Computed values

According to DFT-LDA, TiGe (F-43m) has a ρ of 4.331 g/cm^3, a mean nearest-neighbor separation of 2.466 angstrom, a unit-cell parameter a of 5.696 angstrom and a ⟨d⟩ from the Ti site to its 4 NNs of 2.466 angstrom. Experiment gives TiGe (orthorhombic, Pmm2) a density of 5.86 g/cm³.
According to GGA-PBE, Ag2Au7Sn2Bi (P3m1) has a ρ of 13.97 g/cm^3, a mean nearest-neighbor separation of 2.917 angstrom, a unit-cell parameter a of 4.828 angstrom, a c lattice constant of 12.02 angstrom and a ⟨d⟩ from the Au site to its 14 NNs of 3.176 angstrom.
According to GGA-PBE, InGa2Al3Sb6 (P31m) has a ρ of 4.745 g/cm^3, a mean nearest-neighbor separation of 2.705 angstrom, a unit-cell parameter a of 7.682 angstrom, a c lattice constant of 7.297 angstrom and a ⟨d⟩ from the Sb site to its 4 NNs of 2.724 angstrom.
At the GGA-PBEsol level, Nb2S5 (P2/m) (at 7.5 GPa) shows a ρ of 3.837 g/cm^3, a mean nearest-neighbor separation of 2.233 angstrom and a shortest interatomic distance involving Nb of 2.280 angstrom.
At the GGA-PBEsol level, AgLiNb2O6 (R3) shows a ρ of 5.762 g/cm^3, a mean nearest-neighbor separation of 1.959 angstrom, a unit-cell parameter a of 5.338 angstrom, a c lattice constant of 13.89 angstrom and a ⟨d⟩ from the Ag site to its 6 NNs of 2.496 angstrom.
At the r²SCAN+rVV10 level, WMoSe4 (P-6m2) shows a ρ of 7.951 g/cm^3, a mean nearest-neighbor separation of 2.532 angstrom, a unit-cell parameter a of 3.307 angstrom, a c lattice constant of 13.13 angstrom and a ⟨d⟩ from the Se site to its 3 NNs of 2.532 angstrom.
At the r2SCAN meta-GGA level, Ta2Al3C4 (P63/mmc) shows a ρ of 8.130 g/cm^3, a mean nearest-neighbor separation of 2.051 angstrom, a unit-cell parameter a of 3.282 angstrom, a c lattice constant of 21.49 angstrom and a ⟨d⟩ from the Ta site to its 6 NNs of 2.326 angstrom.
At the r2SCAN meta-GGA level, cubic perovskite CsCdBr3 shows a ρ of 4.713 g/cm^3, a mean nearest-neighbor separation of 3.005 angstrom, a unit-cell parameter a of 5.549 angstrom and a ⟨d⟩ from the Cd site to its 6 NNs of 2.775 angstrom. Experiment gives it a = 5.33 Å (diffraction). Experiment gives CsCdBr3 (hexagonal, P63/mmc) a density of 4.77 g/cm³.
At the GGA-PBEsol level, EuGeN2 (P3m1) shows a ρ of 6.830 g/cm^3, a mean nearest-neighbor separation of 1.988 angstrom, a unit-cell parameter a of 3.471 angstrom, a c lattice constant of 5.886 angstrom and a Ge-site bond distance averaged over the first neighbor shell of 1.809 angstrom.
According to DFT-LDA, NaLi3S2 (Fd-3m) has a ρ of 1.880 g/cm^3, a mean nearest-neighbor separation of 2.391 angstrom, a unit-cell parameter a of 11.51 angstrom and a ⟨d⟩ from the Li site to its 2 NNs of 2.311 angstrom.
At the GGA-PBE level, GaAlN2 (P3m1) shows a ρ of 4.623 g/cm^3, a mean nearest-neighbor separation of 1.922 angstrom, a unit-cell parameter a of 3.172 angstrom, a c lattice constant of 5.143 angstrom and a ⟨d⟩ from the N site to its 4 NNs of 1.938 angstrom.
At the GGA-PBEsol level, Sr2MnReO6 (Fm-3m) (remark: doubtful) shows a ρ of 7.218 g/cm^3, a mean nearest-neighbor separation of 2.105 angstrom, a unit-cell parameter a of 7.783 angstrom and a ⟨d⟩ from the Mn site to its 6 NNs of 1.950 angstrom.
At the PBE+D3(BJ) level, RbOH (P2_1/m) shows a ρ of 3.350 g/cm^3, a mean nearest-neighbor separation of 1.577 angstrom, a unit-cell parameter a of 4.177 angstrom, a lattice parameter b of 4.172 angstrom, a c lattice constant of 6.025 angstrom and a conventional-cell β of 104.6 degrees. In experiments on it, the density is 3.2 g/cm³ (298 K).
At the GGA-PBEsol level, HgTiN2 (P63/mmc) shows a ρ of 7.075 g/cm^3, a mean nearest-neighbor separation of 2.079 angstrom, a unit-cell parameter a of 3.186 angstrom, a c lattice constant of 14.76 angstrom and a ⟨d⟩ from the Hg site to its 6 NNs of 3.186 angstrom.
At the GGA-PBEsol level, L12 AlNi3 shows a ρ of 7.739 g/cm^3, a mean nearest-neighbor separation of 2.488 angstrom, a unit-cell parameter a of 3.519 angstrom and a ⟨d⟩ from the Al site to its 12 NNs of 2.488 angstrom. In the lab, AlNi3 (Pm-3m) shows a density of 7.5 g/cm³ and a = 3.57 Å (property table).
At the r2SCAN meta-GGA level, Ca4CI4 (I4/mmm) shows a ρ of 4.205 g/cm^3, a mean nearest-neighbor separation of 2.946 angstrom, a unit-cell parameter a of 5.422 angstrom, a c lattice constant of 18.26 angstrom and an I-site bond distance averaged over the first neighbor shell of 3.536 angstrom.
At the GGA-PBE level, SnSiCO6 (P2) shows a ρ of 3.519 g/cm^3, a mean nearest-neighbor separation of 1.531 angstrom, a unit-cell parameter a of 4.800 angstrom, a lattice parameter b of 5.512 angstrom, a c lattice constant of 5.073 angstrom and a conventional-cell β of 116.4 degrees.
According to GGA-PBEsol, NaInB2C2 (P-3m1) has a ρ of 4.687 g/cm^3, a mean nearest-neighbor separation of 1.996 angstrom, a unit-cell parameter a of 2.820 angstrom, a c lattice constant of 9.435 angstrom and a ⟨d⟩ from the Na site to its 12 NNs of 2.652 angstrom.
According to r2SCAN meta-GGA, Na2Te (Fm-3m) has a ρ of 2.991 g/cm^3, a mean nearest-neighbor separation of 3.151 angstrom, a unit-cell parameter a of 7.278 angstrom and a ⟨d⟩ from the Na site to its 4 NNs of 3.151 angstrom. In experiments on it, the density is 2.9 g/cm³ and a = 7.32 Å (CaF2 type).
According to GGA-PBEsol, TiNb2Mo3Co7 (R3m) has a ρ of 9.492 g/cm^3, a mean nearest-neighbor separation of 2.455 angstrom, a unit-cell parameter a of 4.735 angstrom, a c lattice constant of 25.24 angstrom and a ⟨d⟩ from the Ti site to its 16 NNs of 2.765 angstrom.
According to GGA-PBE, TeSMo2O12 (I4mm) has a ρ of 3.630 g/cm^3, a mean nearest-neighbor separation of 1.709 angstrom, a unit-cell parameter a of 7.020 angstrom, a c lattice constant of 10.09 angstrom and a ⟨d⟩ from the S site to its 6 NNs of 1.927 angstrom.
According to GGA-PBE, MgSnNb2O8 (Amm2) has a ρ of 4.457 g/cm^3, a mean nearest-neighbor separation of 1.927 angstrom, a unit-cell parameter a of 6.379 angstrom, a lattice parameter b of 5.689 angstrom, a c lattice constant of 9.378 angstrom and a ⟨d⟩ from the Nb site to its 6 NNs of 2.027 angstrom.
At the GGA-PBE level, SbNbO4 (Pnna) shows a ρ of 5.400 g/cm^3, a mean nearest-neighbor separation of 1.948 angstrom, a unit-cell parameter a of 5.668 angstrom, a lattice parameter b of 11.97 angstrom, a c lattice constant of 5.050 angstrom and a ⟨d⟩ from the Sb site to its 4 NNs of 2.146 angstrom. As measured, SbNbO4 (stibiocolumbite, Pna21) has a density of 5.68 g/cm³.
At the rev-vdW-DF2 level, In2B2N3P (P-6m2) shows a ρ of 4.157 g/cm^3, a mean nearest-neighbor separation of 2.120 angstrom, a unit-cell parameter a of 3.671 angstrom, a c lattice constant of 11.10 angstrom and a ⟨d⟩ from the In site to its 3 NNs of 2.119 angstrom.